First-principles data

Formula  Space group  System  Method  Remark  V/N [Å³ per atom]  experiment
K2PtSe2  Immm  -  r2SCAN meta-GGA  -  27.1  -
KNaAg2Se2  P-3m1  -  HSE06 hybrid DFT  -  25.1  -
Cd2PCl2  C2/m  -  r2SCAN meta-GGA  -  24.4  Cd2PCl2 (P21/c): volume 23.90 Å³/atom (diffraction)
L12 Pt3In  Pm-3m  -  optPBE-vdW  -  16.8  volume 15.86 Å³/atom (diffraction)
intermetallic CrAu3  Pm-3m, No. 221  -  optB86b-vdW  not the ground state  17.0  -
lithium copper sulfide (LiCuS)  P63/mmc, No. 194  -  vdW-DF2  -  16.6  -
Cs4Sn3PbSb4  P3m1  -1.6% biaxial strain in the (10-10) plane  r2SCAN meta-GGA  -  41.4  -
scandium silver silicide (Sc2AgSi2)  P4/mbm, No. 127  -  SCAN  -  17.6  -
Ba2MnTeO6  Fm-3m, No. 225  -0.75% biaxial strain parallel to (001)  HSE06 hybrid DFT  not the ground state  13.8  unstrained Ba2MnTeO6 (Fm-3m): volume 13.91 Å³/atom (diffraction)
HfMoS3Te  P3m1, No. 156  external pressure of 0.5 GPa  HSE06+D3(BJ)  -  19.5  -
Sr2CaSnTe2Se2  P2/m, No. 10  -  PET-MAD-S 1.6 (machine-learned potential)  -  32.1  -
CdHg3O4  Pm  -1% biaxial strain in the (010) plane  HSE06+D3(BJ)  -  15.1  -
Ag2CdSiS4  I-42m, No. 121  -  DFT (PBEsol)  -  21.5  -
Nb2PdSi2  Immm  -0.75% uniaxial strain along [100]  r2SCAN+rVV10  -  15.1  -
Ca2In2I5Cl  Amm2, No. 38  -  vdW-DF-cx  -  36.5  -
InSbTeSSe  Pm, No. 6  -  SCAN+rVV10  -  30.6  -
Na2InAlSeS3  P1, No. 1  -  DFT (PBEsol)  -  25.0  -
CaB2C2  I4/mcm, No. 140  -  PBEsol+D3(BJ)  -  10.1  -
intermetallic Hf4Nb4MgIn  Cmmm, No. 65  -  PET-OMat-S (machine-learned potential)  -  20.5  -
indium gallium aluminum phosphide (In3Ga2AlP6)  P3m1, No. 156  -  DFT (PBEsol)  -  22.8  -
lutetium copper sulfide (LuCuS2)  P3m1, No. 156  -  r2SCAN meta-GGA  -  19.4  LuCuS2 (Pnma): volume 20.06 Å³/atom (diffraction)
FePt2Ni  P4/mmm  -  WC  -  13.3  -
RuCoPbO6  P312  at 8 GPa  HSEsol  -  10.3  -
ThCr2Si2-type SrCo2Si2  -  -1% biaxial strain parallel to (001)  r2SCAN+rVV10  -  16.2  -
Hf5In  P4/mmm  -  DFT (PBEsol)  -  21.4  -
barium radium fluoride (BaRa3F8)  Pm-3m, No. 221  -  HSE06 hybrid DFT  -  21.4  -
scandium titanium nitride (ScTi2N)  Cmmm, No. 65  -  r2SCAN+SOC  -  15.1  -
RbKCaSnO4  P2/m, No. 10  -  PET-OMat-S (machine-learned potential)  -  16.0  -
Cd5Se3Te2  Imm2, No. 44  +1.6% biaxial strain parallel to (010)  HSE06 hybrid DFT  -  32.0  -
VIr2Rh  P4/mmm  -  r2SCAN meta-GGA  -  13.7  -
TaWSe2Te2  P3m1  -1% biaxial strain in the (0001) plane  r2SCAN+rVV10  -  23.6  -
silver indium selenide (AgInSe)  Cmcm, No. 63  -  PET-MAD-S 1.6 (machine-learned potential)  doubtful: it relaxed to a cell whose proportions differ from the given one's by over 8%  25.0  -